Simulation summary

Q: What does DFT (PBEsol) give for YRuPdSi2 (space group I-4m2)?
A: The volume is 16.2 Å3/atom.

Task: estimate the vdW-DF2 result for Li₂SiF₆ (space group P3̄1m).
Answer: volume 9.5 Å3/atom

Q: What does PET-OMAD-S (machine-learned potential) give for In2AlBi3 (space group Cm)?
A: The volume is 27.9 Å3/atom.

Q: What does SCAN+rVV10 give for LuRhPtAu (space group Pmmm)?
A: The volume is 16.3 Å3/atom.

Q: What does r2SCAN meta-GGA give for La₄Al₄SeS (space group C2/m)?
A: The volume is 26.4 Å3/atom.

Task: estimate the LAK result for L12 Ni₃Co.
Answer: volume 11.2 Å3/atom

Task: estimate the MS0 result for CsBe4As3 (space group P4/mmm).
Answer: volume 19.0 Å3/atom

Measurements on HgSe (F-43m) find a volume of 27.98 Å³/atom (diffraction).
Task: estimate the BEEF-vdW result for tiemannite (HgSe).
Answer: volume 31.9 Å3/atom

Task: estimate the DFT (PBEsol) result for HfGaAl (space group P4/nmm).
Answer: volume 17.1 Å3/atom

Experiment gives unstrained VNi3 (I4/mmm) a volume of 11.31 Å³/atom (diffraction).
Task: estimate the BLYP result for D022 VNi3 (space group I4/mmm) (+0.8% uniaxial strain along [001]).
Answer: volume 11.8 Å3/atom

Task: estimate the HSE06 hybrid DFT result for AlGa₃C₂O₂ (space group Fmm2).
Answer: volume 11.9 Å3/atom

Task: estimate the DFT (PBEsol) result for Cd3Al2Se6 (space group R3).
Answer: volume 26.9 Å3/atom